Simulation summary

[GW (G₀W₀@PBE)] ordered Sc₀.₅In₀.₅N (P4/mmm): calculated energy gap = 0.85 eV
[HSEsol] TiSi2O6 (C222), -0.8% uniaxial strain along [010]: calculated energy gap = 5.86 eV
[SCAN] ordered Sc₀.₈In₀.₂N (I4/mmm): calculated energy gap = 0.63 eV
[HSE03] BiSb (F-43m): calculated energy gap = 0.00 eV
[DFT (LDA)] D019 trititanium aluminide, [0001] axis strained uniaxially by +1%: calculated energy gap = 0.00 eV; vs measured: unstrained Ti3Al (P63/mmc): band gap = 0 eV (metallic, no gap)
[DFT (PBEsol)] HfNbTi2O8 (Cmm2), at 2.5 GPa: calculated energy gap = 0.00 eV
[GW (G₀W₀@PBE)] Ga2AlAs3 (P3m1): calculated energy gap = 1.52 eV
[DFT (PBEsol)] GaAu₄Sb (R3): calculated energy gap = 0.00 eV
[DFT (PBEsol)] ZrTiBa₂O₆ (P4/mmm), pressurized to 4.5 GPa: calculated energy gap = 1.89 eV; vs measured: ZrTiBa2O6 (alloy, Pm-3m) at ambient pressure: band gap = 3.3 eV (diffuse reflectance)
[PBE0] NaBrF (I4/mmm), pressurized to 4.5 GPa: calculated energy gap = 2.50 eV
[RPBE] Cu₃AgCo₂ (Pm): calculated energy gap = 0.00 eV
[PBEsol+D3(BJ)] Al₂NCl, two-dimensional (2D) nanosheet: calculated energy gap = 2.40 eV